Simulation summary

[LDA] trigonal TaSn2S5Se (space group #156): electronic density of states near the Fermi level (within about 0.2 eV) = 0.256 states/eV per atom
[PBE+D2] 2H delafossite AgAlO2, pressure: 8 GPa (remark: doubtful: it includes the strain energy of another functional's geometry): enthalpy relative to the I4mm phase = -948.9 meV/atom
[RPBE] CoAl3 (space group P4/mmm), +2.4% uniaxial strain along [100]: electronic density of states near the Fermi level (within about 0.2 eV) = 0.499 states/eV per atom, mean Fermi velocity ⟨v_F⟩ = 5.391 10⁵ m/s, strain energy = 4.454 meV/atom, uniaxial stress σ (positive in tension) = 3.680 GPa
[PBEsol] monoclinic Ta6MnCoC8 (space group #12), +2% (100) biaxial strain: atomic volume = 10.3 Å3/atom
[GW (G₀W₀@PBEsol)] tetragonal ordered Hf0.25Ti0.75O2 (space group #115): calculated electronic band gap = 3.74 eV
[SCC-DFTB (tight binding)] hexagonal diamond Si, +1% (10-10) biaxial strain: atomic volume = 20.7 Å3/atom [observed: unstrained Si (Fd-3m): volume = 20.02 Å³/atom (300 K, diffraction)]
[PBEsol] orthorhombic WMo2N3 (space group #36): atomic volume = 9.9 Å3/atom
[PBE] Sr2NiCoO6 (space group P4/mmm), -2.4% biaxial strain in the (100) plane: calculated electronic band gap = 0.00 eV
[CHGNet 0.3.0 (machine-learned potential)] KLiTa2O6 (space group R3), +2.4% biaxial strain in the (0001) plane: atomic volume = 13.3 Å3/atom
[r²SCAN+SOC] cubic TaZn2 (space group #227): atomic volume = 14.5 Å3/atom
[PBE] orthorhombic NbCr2Si6 (space group #21), +1% (001) biaxial strain: distance from Cr to its farthest first-shell neighbor = 2.708 angstrom, out-of-plane strain normal to (001) = -0.459 %
[PBE] LiBiCl4, freestanding sheet: calculated E_g^dir = 3.198 eV
[HSE06] tetragonal Sr2TiRuO6 (space group #87), +2.4% (001) biaxial strain: calculated electronic band gap = 0.00 eV
[PBE] Al6N5P (space group Cm), -1% biaxial strain in the (001) plane: CBM effective mass = 0.27 m_e
[r2SCAN] Ag8SnSe6 (space group Pmn21), +1.5% biaxial strain in the (001) plane: strain energy = 1.417 meV/atom, avg. in-plane stress (+ = tension) = 0.670 GPa
[PBEsol] CaAg2O2 (space group I41/amd): hole effective mass (harmonic mean over directions) = 0.429 m_e
[PBE] alpha-Ge: unit-cell edge length a = 5.760 angstrom, ρ = 5.048 g/cm³, mean NN distance = 2.494 angstrom [observed: a = 5.658 Å (diamond, table headed low temperature), density = 5.35 g/cm³ (diamond type)]
[rev-vdW-DF2] rock-salt LaSe (space group Fm-3m) (remark: without LO-TO splitting): highest-frequency Γ mode without LO–TO splitting = 182 cm-1
[PET-MAD-S 1.6 (machine-learned potential)] kesterite-type Cu2MgSnS4: atomic volume = 20.6 Å3/atom
[HSE06@PBE] trigonal ordered Ga0.5Al0.5N (space group #156), -1.5% (0001) biaxial strain: calculated electronic band gap = 4.07 eV
[r2SCAN] tetragonal ordered Ga0.125Al0.875 (space group #123): calculated electronic band gap = 0.00 eV
[PBEsol] Na4SrCS (space group P-6m2) (remark: doubtful): electronic density of states near the Fermi level (within about 0.2 eV) = 0.185 states/eV per atom
[r2SCAN] BiNi2GaO6 (space group R3): max. atomic spin moment m_s = 1.630 Bohr magnetons
[r2SCAN] tetragonal Pb2Cd3ZnSe6 (space group #123), pressure: 0.5 GPa: electronic density of states near the Fermi level (within about 0.4 eV) = 0.121 states/eV per atom
[r²SCAN+rVV10] orthorhombic Ru3RhCo2Al6 (space group #65): calculated electronic band gap = 0.00 eV
[vdW-DF-cx] rutile NbO2 (space group P42/mnm): ΔE_f = -2.73 eV per atom [observed: formation enthalpy = -797 kJ/mol (rutile type)]
[r2SCAN] Mg4CBr4 (space group I4/mmm), at 6 GPa: volume change = -8.378 %
[r2SCAN] ZrTiN2 (space group Cm): atomic volume = 10.9 Å3/atom
[PBEsol] InAlP2 (space group P-4m2): atomic volume = 22.7 Å3/atom
[SCAN] Cs2AgBiBr6 double perovskite: atomic volume = 36.1 Å3/atom
[PBEsol] double perovskite MgLa2TiO6: calculated electronic band gap = 3.24 eV
[PBE+U] monoclinic Cr5Ag7O12 (space group #5): atomic volume = 12.0 Å3/atom